Al2B2N3Sb (Pmm2)
functional: rev-vdW-DF2
volume: 13.2 Å³ per atom

Sn₂In₂Ag (I4/mmm)
functional: DFT (PBEsol)
volume: 24.0 Å³ per atom

BaPd₂SbBi (Pmm2), -2.4% isotropic strain within the (001) plane
functional: DFT (PBE)
volume: 25.5 Å³ per atom

Ti₃C₂Ge MAX phase, -1.5% isotropic strain within the (0001) plane
functional: MACE-MPA-0 (machine-learned potential)
volume: 12.1 Å³ per atom

ordered Sn₀.₃₇₅Si₀.₁₂₅Ge₀.₅ (P4̄3m)
functional: DFT-LDA
volume: 26.3 Å³ per atom

ErHfC4 (Pmmm)
functional: DFT (PBEsol)
volume: 10.0 Å³ per atom

RuZrBa₂O₆ (Fm3̄m), external pressure of 1.5 GPa
functional: DFT (PBEsol)
volume: 13.4 Å³ per atom

Si₂P₂O (Cmc2₁), +2% isotropic strain within the (001) plane
functional: DFT (PBE)
volume: 19.7 Å³ per atom

Ge3SeTe2 (C2/m)
functional: r2SCAN meta-GGA
volume: 25.1 Å³ per atom

WTaTe₄ (P6̄m2)
functional: rev-vdW-DF2
volume: 26.5 Å³ per atom

Ru₂NbZrSi₂ (Pm), -2% uniaxial deformation along [100]
functional: DFT (PBE)
volume: 15.4 Å³ per atom

Ni₂BaP₂O₈ (R3̄), +1.5% isotropic strain within the (101̄0) plane
functional: SevenNet-0 (machine-learned potential)
volume: 12.8 Å³ per atom
experiment: unstrained Ni2BaP2O8 (R-3): volume = 11.98 Å³/atom (173 K, diffraction)

ordered CoGe₀.₄Si₀.₆ (P4/mmm), external pressure of 2 GPa
functional: DFT (PBEsol)
volume: 10.9 Å³ per atom

Sc4InN5 (Immm), -1.6% biaxial strain in the (010) plane
functional: DFT (PBE)
volume: 11.5 Å³ per atom

NbCu₃Se₃S (R3m)
functional: PBE+D3(BJ)-ATM
volume: 21.4 Å³ per atom

Zr₅Ge₃ (P6₃/mcm)
functional: DFT (PBEsol)
volume: 19.3 Å³ per atom

rutile IrO₂, +1.5% isotropic strain within the (001) plane
functional: MACE-MPA-0 (machine-learned potential)
volume: 11.3 Å³ per atom
experiment: unstrained IrO2 (P42/mnm): volume = 10.68 Å³/atom (diffraction)

ordered WS₁.₅Se₀.₅ (P3̄m1), -1.2% isotropic strain within the (0001) plane
functional: GFN1-xTB (tight binding)
volume: 17.1 Å³ per atom

In₂NP (P3m1), -0.8% uniaxial deformation along [11̄00]
functional: MACE-MPA-0 (machine-learned potential)
volume: 20.5 Å³ per atom

Sn₂Cu₅Ag (Pmm2), +0.8% isotropic strain within the (001) plane
functional: DFT (PBEsol)
volume: 14.7 Å³ per atom

SrSi2 (R-3m)
functional: DFT-LDA
volume: 23.0 Å³ per atom
experiment: SrSi2 (P4132): volume = 23.26 Å³/atom (diffraction)

A15 Cr₃Si
functional: BLYP
volume: 11.9 Å³ per atom
experiment: volume = 11.81 Å³/atom (diffraction)

diaboleite (H₄Pb₂CuO₄Cl₂), +1% isotropic strain within the (001) plane
functional: DFT (PBEsol)
volume: 14.4 Å³ per atom
experiment: unstrained H4Pb2CuO4Cl2 (P4mm): volume = 14.63 Å³/atom (diffraction)

Janus SnSSe, +0.75% isotropic strain within the (0001) plane
functional: DFT-LDA
volume: 23.1 Å³ per atom